{"compound": "SnSi7", "space_group": "R3m", "system": "lattice parameters set to GeSi7 values", "method": "DFT-PBE", "D(E) averaged from about 0.2 eV below to about 0.2 eV above EF [states/eV per atom]": 0.089}
{"compound": "T2-MgAl2C2", "method": "DFT-r2SCAN", "remark": "doubtful: it includes the strain energy of another functional's geometry", "ΔHf [eV per atom]": -0.25}
{"compound": "NbW3Te8", "space_group": "P-6m2", "method": "MACE-MPA-0 (machine-learned potential)", "remark": "doubtful: it includes the strain energy of another functional's geometry", "ΔHf [eV per atom]": -0.20}
{"compound": "BVO4", "space_group": "I-4", "system": "+1.6% [110] uniaxial strain, lateral dimensions fixed", "method": "vdW-DF", "remark": "doubtful", "orientationally averaged effective hole mass (harmonic average) [m₀]": 2.732}
{"compound": "chalcopyrite copper aluminum diselenide", "space_group": "I-42d", "experimental value": "band gap = 2.72 eV (298 K, direct)", "method": "DFT-HSE06", "theoretical direct gap Eg,dir [eV]": 2.270}
{"compound": "SnSi3", "space_group": "P-4m2", "system": "(110)-plane biaxial strain: -1%", "method": "DFT-PBEsol", "lowest optical phonon frequency at Γ (imaginary shown as negative) [cm⁻¹]": 83.83}
{"compound": "TaSbO5", "space_group": "P2/m", "system": "(001)-plane biaxial strain: +2.4%", "method": "DFT-PBE", "theoretical direct gap Eg,dir [eV]": 0.741}
{"compound": "Y2InGaO6", "space_group": "P-3m1", "method": "DFT-PBEsol", "remark": "doubtful", "mean high-frequency relative permittivity": 5.020, "zero-frequency electronic refractive index (directional average)": 2.240}
{"compound": "Ru5Pt3", "space_group": "P-6m2", "system": "(0001)-plane biaxial strain: +2.4%", "method": "MACE-MPA-0 (machine-learned potential)", "volume [Å³ per atom]": 15.0}
{"compound": "CdO", "space_group": "F-43m", "system": "-2% biaxial strain in the (110) plane", "experimental value": "unstrained CdO (rock-salt, Fm-3m): density = 8.2 g/cm³", "method": "DFT-PBEsol", "calculated density [g/cc]": 6.625, "average nearest-neighbor distance [Å]": 2.185, "minimum first-shell distance around O [Å]": 2.185, "longest O bond length in the first coordination shell [Å]": 2.192, "εzz (z normal to the (110) plane) [%]": 2.661}
{"compound": "Ni3Fe", "space_group": "Pmmn", "method": "MACE-MPA-0 (machine-learned potential)", "energy difference ΔE with respect to the R-3m phase [meV atom⁻¹]": -67.14}
{"compound": "rhombohedral indium monoselenide", "experimental value": "formation enthalpy = -118 kJ/mol (rhombohedral, 298 K)", "method": "PBE+D3(BJ)", "ΔHf [eV per atom]": -0.47}
{"compound": "lanthanum copper oxyselenide", "space_group": "P4/nmm", "experimental value": "band gap = 2.8 eV (powder, diffuse reflectance absorption edge)", "method": "DFT (LDA)", "theoretical direct gap Eg,dir [eV]": 1.597}
{"compound": "GaAlBN3", "space_group": "P3m1", "method": "DFT-PBE", "volume [Å³ per atom]": 9.5}
{"compound": "WNb", "space_group": "Pm-3m", "method": "PET-OMat-S (machine-learned potential)", "remark": "without LO-TO splitting", "highest optical phonon frequency at Γ [cm⁻¹]": 229}
{"compound": "Al3Ga2PAs4", "space_group": "R3m", "method": "DFT-PBEsol", "calculated density [g/cc]": 4.101, "average nearest-neighbor distance [Å]": 2.427, "a [Å]": 3.982, "c-axis length [Å]": 48.74, "mean bond length between the Al site and its 4 nearest neighbours [Å]": 2.434}